r2SCAN meta-GGA gives Ag1 Na1 Te1 (space group #129) a cell volume per atom of 25.5 Å3/atom.
HSE12s gives O4 Sc1 Sr2 (space group #139) a cell volume per atom of 14.9 Å3/atom.
optB86b-vdW predicts that cobalt monosilicide (space group #62) (+0.5% uniaxial strain along [010]) has a cell volume per atom of 11.6 Å3/atom.
r2SCAN meta-GGA predicts that Ag10 In1 Sn1 (space group #12) (+1.5% biaxial strain in the (001) plane) has a cell volume per atom of 18.2 Å3/atom.
r2SCAN meta-GGA gives Cu3 In1 (space group #221) a cell volume per atom of 13.9 Å3/atom.
r2SCAN meta-GGA predicts that Sc4Bi3Te (space group Cmmm) has a cell volume per atom of 26.7 Å3/atom.
r2SCAN meta-GGA gives Ag1 Au1 Mg1 Zr1 (space group #216) a cell volume per atom of 18.8 Å3/atom.
PET-OMAD-S (machine-learned potential) gives Ba1 Ca3 Ge4 Zn4 (space group #12) (-0.8% uniaxial strain along [001]) a cell volume per atom of 22.3 Å3/atom.
r2SCAN meta-GGA predicts that HgBiOSe (space group C2) has a cell volume per atom of 22.7 Å3/atom.
r2SCAN meta-GGA predicts that Al1 C1 Ga1 N1 Y6 (space group #216) has a cell volume per atom of 22.3 Å3/atom.
vdW-DF predicts that Ba2 La1 O6 Ta1 (space group #148) has a cell volume per atom of 17.1 Å3/atom.
r²SCAN+D4 gives CdZn4SeTe4 (space group R3m) (-2.4% biaxial strain in the (10-10) plane) a cell volume per atom of 27.5 Å3/atom.
HSE06 hybrid DFT gives Al1 Ga3 In1 N5 (space group #160) (+0.8% biaxial strain in the (0001) plane) a cell volume per atom of 12.1 Å3/atom.
DFT-LDA gives In1 Si1 Te3 (space group #162) (+1.6% biaxial strain in the (0001) plane) a cell volume per atom of 30.0 Å3/atom.
HSE06+D3(BJ) predicts that tantalum tetrafluoride (space group #139) (-3% biaxial strain in the (001) plane) has a cell volume per atom of 12.6 Å3/atom.
GFN1-xTB (tight binding) predicts that monoclinic gallium(III) oxide (-4.5% biaxial strain in the (001) plane) has a cell volume per atom of 10.5 Å3/atom. As measured, unstrained Ga2O3 (C2/m) has a volume of 10.44 Å³/atom (273 K, diffraction).
DFT (PBEsol) gives Ag1 Co1 Cu1 Ti1 (space group #99) (at 6 GPa) a cell volume per atom of 13.0 Å3/atom.
r2SCAN meta-GGA gives Cs2 H4 Pd1 (space group #136) a cell volume per atom of 24.5 Å3/atom.
DFT (PBEsol) predicts that C1 Ir1 Pd1 Y2 (space group #123) has a cell volume per atom of 18.4 Å3/atom.
SCAN+rVV10 predicts that In3AlSb4 (space group Pmm2) has a cell volume per atom of 33.0 Å3/atom.
MACE-MPA-0 (machine-learned potential) gives Al1 Ni6 Zr1 (space group #123) (-1.5% biaxial strain in the (110) plane) a cell volume per atom of 12.1 Å3/atom.
r²SCAN+rVV10 predicts that B2 Co1 Ni1 (space group #38) (at 12 GPa) has a cell volume per atom of 7.4 Å3/atom.
HSE06 hybrid DFT predicts that Hg1 Pb1 Se2 (space group #115) has a cell volume per atom of 34.6 Å3/atom.
SevenNet-0 (machine-learned potential) predicts that B2 Ni1 Ti2 (space group #127) has a cell volume per atom of 10.4 Å3/atom.